rev-vdW-DF2 run on SbB₇N₈ (Amm2) finished: atomic volume = 10.1 A^3/atom
PBE run on Al₂TaNbO₈ (Cm), (001) in-plane biaxial strain of -0.75% finished: atomic volume = 11.9 A^3/atom
PBE run on HfZrGe₂O₈ (P2), (100) in-plane biaxial strain of +1% finished: atomic volume = 13.0 A^3/atom
PBEsol run on Ti (P6/mmm) finished: atomic volume = 16.4 A^3/atom; vs experiment: Ti (P63/mmc): volume 17.64 Å³/atom (diffraction)
PBEsol run on HfTiN₂ (P-6m2) finished: atomic volume = 10.7 A^3/atom
SevenNet-0 (machine-learned potential) run on manganochromite (manganese(II) chromite) finished: atomic volume = 11.3 A^3/atom; vs experiment: volume 10.72 Å³/atom (diffraction)
LDA run on NaLiNb2O6 (R3) finished: atomic volume = 11.5 A^3/atom
r²SCAN+D3(BJ) run on lead(IV) fluoride (I4/mmm), at a pressure of 4 GPa finished: atomic volume = 13.1 A^3/atom; vs experiment: PbF4 (I4/mmm) at ambient pressure: volume 14.48 Å³/atom (diffraction)
PBE run on Sn₂GeSiO₈ (Pmmm) finished: atomic volume = 10.7 A^3/atom
r2SCAN run on B11 ZrAg (P4/nmm), -1.5% biaxial strain in the (100) plane finished: atomic volume = 19.8 A^3/atom; vs experiment: unstrained ZrAg (P4/nmm): volume 19.85 Å³/atom (diffraction)
PBE run on InB2AlP4 (Amm2), +1% uniaxial strain along [001] finished: atomic volume = 17.2 A^3/atom
PET-OMat-S (machine-learned potential) run on Cr₃MoO₁₂ (I4mm) finished: atomic volume = 15.3 A^3/atom
PET-MAD-S 1.6 (machine-learned potential) run on Tl₃ClBr₂ (P-6m2) finished: atomic volume = 35.9 A^3/atom
MACE-MPA-0 (machine-learned potential) run on TaTiC2 (P4/mmm) finished: atomic volume = 10.7 A^3/atom
GFN1-xTB (tight binding) run on NbMoS₄ (R3m) finished: atomic volume = 16.8 A^3/atom
PBE run on Zr₄LiAlC₂ (P-6m2) finished: atomic volume = 18.2 A^3/atom
PBE run on β-lithium aluminide, at a pressure of 4 GPa finished: atomic volume = 15.0 A^3/atom
PBE+D3 run on Cd₃SeTe₂ (Cm), Cm ordering, 44% unlike pairs finished: atomic volume = 32.9 A^3/atom
PBEsol run on Hf₂ZrSnO₈ (Pmm2) finished: atomic volume = 11.2 A^3/atom
PET-MAD-S 1.6 (machine-learned potential) run on tantalum disilicide (I4/mmm) finished: atomic volume = 14.3 A^3/atom; vs experiment: TaSi2 (P6422): volume 14.47 Å³/atom (diffraction)
PET-MAD-S 1.6 (machine-learned potential) run on PdPt5Ge3 (Amm2), at 8 GPa finished: atomic volume = 14.9 A^3/atom
PBEsol run on cubic tungstic oxide finished: atomic volume = 13.8 A^3/atom; vs experiment: WO3 (P21/c): volume 13.24 Å³/atom (diffraction)
revTPSS run on alpha-lithium metaborate, uniaxial strain ε = -2.25% along [001] finished: atomic volume = 9.0 A^3/atom; vs experiment: unstrained LiBO2 (P21/c): volume 9.26 Å³/atom (diffraction)
MACE-MPA-0 (machine-learned potential) run on PbCdS₂ (P3m1) finished: atomic volume = 30.8 A^3/atom
MACE-MPA-0 (machine-learned potential) run on HfZr₂SiO₈ (I-4) finished: atomic volume = 11.0 A^3/atom
CHGNet 0.3.0 (machine-learned potential) run on C15 YFe2 (Fd-3m), -1.5% biaxial strain in the (111) plane finished: atomic volume = 15.9 A^3/atom
PBEsol run on Ag₃Au₃Sn₂ (R3m) finished: atomic volume = 18.5 A^3/atom
PBE run on EuGa₄ (I4/mmm), (001) in-plane biaxial strain of +3% finished: atomic volume = 21.6 A^3/atom; vs experiment: unstrained EuGa4 (I4/mmm): volume 20.94 Å³/atom (diffraction)
PBE+D3 run on BiSbS₃ (Cm) finished: atomic volume = 25.4 A^3/atom
EAM (force field) run on NiAgCu₂ (P2₁/m) finished: atomic volume = 13.4 A^3/atom
optB88-vdW run on TaWSe2Te2 (P3m1) finished: atomic volume = 24.9 A^3/atom
PBEsol run on VSe2 (Imma) finished: atomic volume = 33.5 A^3/atom